{"formula": "intermetallic CaRh3Sn2", "sg": "P6/mmm", "xc": "r2SCAN", "volume [Å³/atom]": 19.7}
{"formula": "ordered Ga0.2Al0.8Sb", "sg": "Imm2", "xc": "r²SCAN+rVV10", "volume [Å³/atom]": 29.0}
{"formula": "Be4Te3Se", "sg": "P-4m2", "xc": "r²SCAN+rVV10", "volume [Å³/atom]": 21.0}
{"formula": "praseodymium manganese silicide PrMn2Si2", "sg": "I4/mmm", "xc": "r2SCAN", "volume [Å³/atom]": 18.1, "observed": "volume 17.04 Å³/atom (diffraction)"}
{"formula": "C4MoNTi4", "sg": "R-3m", "xc": "r2SCAN", "volume [Å³/atom]": 10.0}
{"formula": "CsSbSnTe3", "sg": "P21/m", "xc": "r²SCAN+rVV10", "volume [Å³/atom]": 39.8}
{"formula": "intermetallic LaNb2Os2", "sg": "I4/mmm", "xc": "PBEsol", "volume [Å³/atom]": 20.6}
{"formula": "reidite (ZrSiO4)", "sg": "I41/a", "xc": "SCAN", "volume [Å³/atom]": 9.8, "observed": "volume 10.09 Å³/atom (diffraction)"}
{"formula": "LiC3O3N3H3Cl", "sg": "R3m", "xc": "r2SCAN", "volume [Å³/atom]": 11.7, "observed": "volume 11.57 Å³/atom (298 K, diffraction)"}
{"formula": "wurtzite CdTe", "sg": "P63mc", "xc": "r2SCAN", "volume [Å³/atom]": 35.3, "observed": "CdTe (F-43m): volume 34.01 Å³/atom (diffraction)"}
{"formula": "lead tin telluride PbSnTe2", "sg": "P4/mmm", "xc": "r²SCAN+rVV10", "volume [Å³/atom]": 33.0}
{"formula": "intermetallic Th2Fe17", "sg": "R-3m", "xc": "r2SCAN", "volume [Å³/atom]": 14.1, "observed": "volume 13.95 Å³/atom (diffraction)"}